Computed values

## InSbS4 [P2/m], -1.5% uniaxial strain along [010], other dimensions held
r²SCAN+rVV10 results
calculated smallest valence-to-conduction band gap at the same k-point: 1.038 eV

## LuOH [R-3m]
DFT (PBEsol) results
bulk modulus B_0: 126 GPa

## MnZnSe2 [R-3m]
optPBE-vdW results
remark: not the ground state
enthalpy of formation: -0.39 eV per atom

## Ta2MoLi [P4/mmm]
SG4 results
enthalpy of formation: 0.25 eV per atom

## L10 MnPd, uniaxially strained by -2.25% along [110]
DFT (r2SCAN) results
length of lattice vector a: 3.150 Å
unit-cell parameter c: 2.999 Å
ρ: 9.007 g/cm³
⟨d_NN⟩: 2.666 Å
shortest Mn–neighbor distance in the first coordination shell: 2.666 Å
distance from Mn to its farthest first-shell neighbor: 3.150 Å
measured: unstrained MnPd (P4/mmm): a = 2.877, c = 3.585 Å (diffraction)

## zirconium germanate [Cmmm]
RS-DDH results
calculated band gap E_g: 3.59 eV

## Y2LaInO [P4/mmm]
DFT (PBEsol) results
atomic volume: 22.5 Å³ per atom

## zinc antimony nitride [Cmc2_1], using the Zn2PN3 cell parameters
DFT (r2SCAN) results
⟨d_NN⟩: 1.880 Å
mean distance d_avg of the 4 nearest atoms from the Sb site: 1.907 Å